{"formula": "cesium silver bismuth chloride double perovskite", "sg": "Fm-3m, #225", "case": "-1.6% (001) biaxial strain", "xc": "PBE0", "calculated band gap [eV]": 3.42, "expt.": "unstrained Cs2AgBiCl6 (double perovskite, Fm-3m): band gap = 2.77 eV"}
{"formula": "YTe", "sg": "P4/nmm", "xc": "HISS", "volume [Å³/atom]": 28.8, "expt.": "YTe (Fm-3m): volume = 28.30 Å³/atom (diffraction)"}
{"formula": "gamma''-NbNi3", "case": "ε_[110] = +0.5%, uniaxial", "xc": "LDA", "volume [Å³/atom]": 11.7, "expt.": "unstrained NbNi3 (I4/mmm): volume = 12.14 Å³/atom (diffraction)"}
{"formula": "Nb5Cr", "sg": "Cmmm", "case": "at 15 GPa", "xc": "r2SCAN", "density of states within about 0.2 eV of the Fermi level [states/eV per atom]": 1.126}